First-principles data

Experimentally, CdGeAs2 (I-42d) at ambient pressure has a band gap of 0.53 eV (0 K). r2SCAN meta-GGA gives chalcopyrite CdGeAs2 (P = 1 GPa) a calculated Eg^dir of 0.163 eV.
r2SCAN meta-GGA predicts that monoclinic Pb2SiGe2 (Cm) (under uniaxial strain of +2% in the [100] direction) has a cell volume per atom of 29.0 Å3/atom.
GFN1-xTB (tight binding) gives trigonal InGa2Al3P6 (P3m1) a softest optical mode frequency at q = 0 (negative if unstable) of 37.07 cm^-1.
HSE06 hybrid DFT gives tetragonal Au3GaTe4 (I-42m) a calculated Eg of 0.00 eV.
DFT (PBEsol) gives monoclinic Na5AgAs2S8 (Pm) (under uniaxial strain of +0.75% in the [010] direction) (remark: doubtful) a directional harmonic mean hole mass ⟨1/mh*⟩⁻¹ of 1.403 mₑ.
HISS predicts that Ti2Nb2CrN5 (R-3m) (R-3m order with 43% unlike pairs) has a calculated Eg of 0.00 eV.
Experimentally, C4H6I2N2Zn (Cmcm) at ambient pressure has a volume of 17.37 Å³/atom (220 K, diffraction). rVV10 predicts that orthorhombic C4H6I2N2Zn (Cmcm) (P = 8 GPa) has a cell volume per atom of 12.3 Å3/atom.
optPBE-vdW gives orthorhombic TaW3Ni2 (Cmmm) a cell volume per atom of 14.8 Å3/atom.